With LDA, we obtain for Ni3Ti-type Pd₃Ti a density of states within about 0.4 eV of the Fermi level of 0.360 states/eV per atom.
With PBE+D3(BJ), we obtain for a neutral Se-on-Ag antisite in AgSe [F-43m] (32-atom cell) a density of states within about 0.4 eV of the Fermi level of 0.748 states/eV per atom.
With PBEsol, we obtain for a neutral La vacancy in AuCu3-type lanthanum tristannide (simulation box of 32 atoms) a density of states within about 0.4 eV of the Fermi level of 0.512 states/eV per atom.
With r²SCAN+rVV10, we obtain for bct Sn [I4/mmm] a density of states within about 0.4 eV of the Fermi level of 0.509 states/eV per atom.
With vdW-DF-cx, we obtain for VMo3N4 [P-3m1] a density of states within about 0.4 eV of the Fermi level of 0.446 states/eV per atom.
With PBE, we obtain for hcp Ni [P63/mmc] a density of states within about 0.4 eV of the Fermi level of 1.660 states/eV per atom, a spin polarisation near the Fermi level of -74.87 % and a largest spin moment on one atom of 0.702 μB. Experimentally, Ni (fcc, Fm-3m) has an ordered moment of 0.6 μB (for Ni, 0 K, neutron diffraction).
With r²SCAN+D3(BJ), we obtain for W2TiMoSe8 [Pmm2] a density of states within about 0.4 eV of the Fermi level of 0.244 states/eV per atom and an energy of mixing from WMoSe4 and WTiSe4 in the Pmma structure of 2.497 meV/atom.
With LDA, we obtain for the neutral Co self-interstitial in CoNi₃Si₈ [No. 221] (simulation box of 24 atoms) a density of states within about 0.4 eV of the Fermi level of 0.227 states/eV per atom.
With revPBE, we obtain for C₄Si₃Ta [No. 156] a density of states within about 0.4 eV of the Fermi level of 0.275 states/eV per atom.
With PBE, we obtain for neutral antisite Nb on the Ta sublattice in NbSi₆Ta₂ [No. 21] (simulation box of 36 atoms) a density of states within about 0.4 eV of the Fermi level of 0.316 states/eV per atom.
Calculations on a neutral Nb vacancy in N₃NbV₂ [No. 187] (simulation box of 24 atoms) with PBE yield a density of states within about 0.4 eV of the Fermi level of 0.352 states/eV per atom, a spin polarisation near the Fermi level of 0.78 %, a net spin moment of the cell of 0.244 μB and a largest spin moment on one atom of 0.025 μB.
Calculations on a neutral Se vacancy (site 1 of 2) in Pt₃S₂Se₄ [No. 12] (simulation box of 27 atoms) with LDA (remark: doubtful) yield a density of states within about 0.4 eV of the Fermi level of 0.279 states/eV per atom.
With r2SCAN, we obtain for Sc replacing Zr in ordered Hf₀.₇₅Zr₀.₂₅C [No. 47] (1 out of 4) a density of states within about 0.4 eV of the Fermi level of 0.139 states/eV per atom.
Calculations on Ta on a lattice site in body-centered cubic niobium metal (1 out of 32) with WC yield a density of states within about 0.4 eV of the Fermi level of 1.387 states/eV per atom.
Calculations on a neutral Mo vacancy (site 2 of 2) in Mo₂NbSe₈W [No. 25] (simulation box of 24 atoms) with LAK yield a density of states within about 0.4 eV of the Fermi level of 0.572 states/eV per atom.
Calculations on GeSiTaZr [No. 47] with WC yield a density of states within about 0.4 eV of the Fermi level of 0.505 states/eV per atom.
Calculations on CsCl-type CuY with rVV10 yield a density of states within about 0.4 eV of the Fermi level of 0.758 states/eV per atom, a shear modulus (Hill average) of 34.52 GPa, a Young's modulus (Hill average) of 89.48 GPa, an elastic constant C11 of 116.7 GPa, an elastic constant C12 of 51.26 GPa and an elastic constant C44 of 35.80 GPa. Measurements on it find a C11 of 116 GPa, a C12 of 48.4 GPa (300 K, experiment quoted from Morris et al. 2004) and a C44 of 31.9 GPa.
Calculations on a neutral Ga vacancy in CaGa₂Sb₂ [No. 166] (simulation box of 35 atoms) with PBE yield a density of states within about 0.4 eV of the Fermi level of 0.232 states/eV per atom.
Calculations on C₃Ta₂Zr [No. 164] with r2SCAN yield a density of states within about 0.4 eV of the Fermi level of 0.264 states/eV per atom.
With PBEsol, we obtain for B₄Fe₃Ni [No. 44] a density of states within about 0.4 eV of the Fermi level of 0.587 states/eV per atom, a spin polarisation near the Fermi level of -48.73 % and a largest spin moment on one atom of 1.344 μB.
Calculations on a 2D slab of ordered HfTe₁.₅S₁.₅ with r2SCAN yield a density of states within about 0.4 eV of the Fermi level of 0.167 states/eV per atom.
Calculations on neutral antisite Zn on the Hf sublattice in CaHfIrZn [No. 216] (simulation box of 32 atoms) with LDA yield a density of states within about 0.4 eV of the Fermi level of 0.558 states/eV per atom.
With PBE, we obtain for Re₂ScTa₃ [No. 44] a density of states within about 0.4 eV of the Fermi level of 0.470 states/eV per atom.
With PBEsol, we obtain for Co replacing Fe in B₂FeNi [No. 38] (Co doping level: 25%) a density of states within about 0.4 eV of the Fermi level of 0.473 states/eV per atom, a spin polarisation near the Fermi level of -4.63 %, a net spin moment of the cell of 2.613 μB and a largest spin moment on one atom of 1.009 μB.